Q: What does r2SCAN+D3(BJ) give for the point defect Ga(Hg) (site 1 of 2) in Cl6Hg3Se2Zr (P21/c) (8.33% Ga substitution)?
A: The computed widest DOS gap near the Fermi level E_F is 2.027 eV and the computed HOMO-LUMO energy gap ΔE_HL is 0.360 eV.

Q: What does HSE12s give for the point defect S(Bi)× in BBiS4Sr (P-1) (supercell size: 28 atoms) (remark: doubtful)?
A: The computed widest DOS gap near the Fermi level E_F is 1.177 eV.

As measured, Bi2O3 (α, monoclinic, P21/c) has a band gap of 2.8 eV.
Q: What does DD-RSH-CAM give for HP-bismuth oxide?
A: The computed widest DOS gap near the Fermi level E_F is 3.077 eV and the computed HOMO-LUMO energy gap ΔE_HL is 3.077 eV.

Q: What does HSE06 hybrid DFT give for the point defect Te(As) (site 4 of 4) in ordered Ga0.6Al0.4P0.2As0.8 (P1) (1 of 12 replaced)?
A: The computed widest DOS gap near the Fermi level E_F is 1.910 eV and the computed HOMO-LUMO energy gap ΔE_HL is 0.000 eV.

Q: What does r2SCAN meta-GGA give for the point defect Cd(V) in tetragonal scheelite bismuth vanadate (I41/a) (1 of 4 replaced)?
A: The computed widest DOS gap near the Fermi level E_F is 0.739 eV and the computed HOMO-LUMO energy gap ΔE_HL is 0.262 eV.

Task: estimate the GGA-PBEsol result for the point defect Zn(Cd)× in ordered Mg0.125Cd0.75Zn0.125Se (I-4m2) (supercell size: 32 atoms).
Answer: computed widest DOS gap near the Fermi level E_F 0.730 eV and computed HOMO-LUMO energy gap ΔE_HL 0.730 eV

Task: estimate the HSE06 hybrid DFT result for a neutral Ga-on-In antisite (site 2 of 3) in ScIn6GaN8 (C2/m) (32-atom cell) (remark: doubtful: the cells may differ in a second way, such as a distortion that only some of them made, so their differences needn't come from the stated change).
Answer: computed widest DOS gap near the Fermi level E_F 1.459 eV and computed HOMO-LUMO energy gap ΔE_HL 1.459 eV

Experiment gives Ba2In2O5 (Ima2) an optical gap of 2.94 eV (at an unstated temperature, by diffuse reflectance spectroscopy, on a polycrystal).
Task: estimate the HSE06 hybrid DFT result for the point defect Tl(In) (4-fold site) in orthorhombic barium indate (25% Tl substitution).
Answer: computed widest DOS gap near the Fermi level E_F 1.892 eV and computed HOMO-LUMO energy gap ΔE_HL 1.892 eV

Task: estimate the HSE06 hybrid DFT result for F6Li2MgMn (R3).
Answer: computed widest DOS gap near the Fermi level E_F 5.940 eV, computed HOMO-LUMO energy gap ΔE_HL 5.940 eV and largest local spin magnetic moment μ_spin 4.428 Bohr magnetons

Q: What does r2SCAN meta-GGA give for the point defect Se(Te) in AgAlSTe (I212121) (1 of 8 replaced)?
A: The computed widest DOS gap near the Fermi level E_F is 1.482 eV and the computed HOMO-LUMO energy gap ΔE_HL is 1.482 eV.

Task: estimate the r2SCAN meta-GGA result for the point defect V(O)× in calcium tungstate (C2/c) (supercell size: 24 atoms).
Answer: computed widest DOS gap near the Fermi level E_F 2.602 eV and computed HOMO-LUMO energy gap ΔE_HL 1.648 eV

Task: estimate the DD-RSH-CAM result for a neutral Na-on-K antisite (6-fold site) in K3NaP2O6F2 (P-3m1) (42-atom cell).
Answer: computed widest DOS gap near the Fermi level E_F 9.822 eV and computed HOMO-LUMO energy gap ΔE_HL 9.822 eV

Q: What does PBE0 give for the point defect Zn(Hg) in Cd5HgS3Se3 (P3m1) (1 of 4 replaced)?
A: The computed widest DOS gap near the Fermi level E_F is 1.922 eV and the computed HOMO-LUMO energy gap ΔE_HL is 1.922 eV.

Q: What does DD-r2SCANH give for the point defect He(i)× in ordered Sr0.75Ca0.25O (Pm-3m) (supercell size: 32 atoms)?
A: The computed widest DOS gap near the Fermi level E_F is 6.250 eV and the computed HOMO-LUMO energy gap ΔE_HL is 6.250 eV.

Task: estimate the HSE06+D3(BJ) result for In substituting for Ge (next to 1 Ge and 3 P) in Ge3AsP2 (C2/m) (1 in 18).
Answer: computed widest DOS gap near the Fermi level E_F 0.705 eV and computed HOMO-LUMO energy gap ΔE_HL 0.000 eV

Task: estimate the r2SCAN+rVV10 result for the point defect Se(W)× (next to 3 S and 3 Se) in ordered WS0.5SeTe0.5 (P3m1) (supercell size: 24 atoms).
Answer: computed widest DOS gap near the Fermi level E_F 0.381 eV

Task: estimate the MS-PBEl result for the point defect Ag(Mg) in C2K2MgO6 (R-3m) (1 of 4 replaced) (remark: doubtful: the moment doesn't fit the electron count, so bands are partly filled on this k-mesh).
Answer: computed widest DOS gap near the Fermi level E_F 4.469 eV and computed HOMO-LUMO energy gap ΔE_HL 0.000 eV

Q: What does HSE06 hybrid DFT give for the point defect Ga(Cd) (site 2 of 3) in ordered Mg0.25Cd0.75Te (Cm) (1 of 12 replaced) (remark: doubtful)?
A: The computed widest DOS gap near the Fermi level E_F is 0.961 eV, the total spin magnetic moment of the cell is 0.500 Bohr magnetons and the largest local spin magnetic moment μ_spin is 0.130 Bohr magnetons.

In experiments on undoped ZnSe (wurtzite, P63mc), the band gap is 2.8 eV (0 K, direct).
Task: estimate the DFT-LDA result for the point defect Ag(Zn) in wurtzite zinc selenide (P63mc) (1 of 18 replaced).
Answer: computed widest DOS gap near the Fermi level E_F 0.915 eV and computed HOMO-LUMO energy gap ΔE_HL 0.000 eV

Task: estimate the HSE06 hybrid DFT result for In3GaS3Se3 (R3).
Answer: computed widest DOS gap near the Fermi level E_F 0.363 eV and computed HOMO-LUMO energy gap ΔE_HL 0.363 eV

Task: estimate the r2SCAN+rVV10 result for Ge substituting for P (next to 2 Al and 2 B) in GaAl3B2P6 (C2) (1 in 18).
Answer: computed widest DOS gap near the Fermi level E_F 0.270 eV and computed HOMO-LUMO energy gap ΔE_HL 0.058 eV

Q: What does DFT-LDA give for the point defect Sc(i)× in NaO6Pb2Sc (R3) (supercell size: 30 atoms)?
A: The computed widest DOS gap near the Fermi level E_F is 0.781 eV and the computed HOMO-LUMO energy gap ΔE_HL is 0.000 eV.

Task: estimate the HSE06 hybrid DFT result for N substituting for O (site 1 of 8) in MgAl10O16 (R3m) (1 in 16).
Answer: computed widest DOS gap near the Fermi level E_F 4.039 eV, computed HOMO-LUMO energy gap ΔE_HL 1.943 eV, total spin magnetic moment of the cell 1 Bohr magnetons and largest local spin magnetic moment μ_spin 0.537 Bohr magnetons

Q: What does DFT-LDA give for the point defect Se(Sn)× in PtSe6Sn2 (P-31m) (supercell size: 27 atoms)?
A: The computed widest DOS gap near the Fermi level E_F is 0.750 eV and the computed HOMO-LUMO energy gap ΔE_HL is 0.750 eV.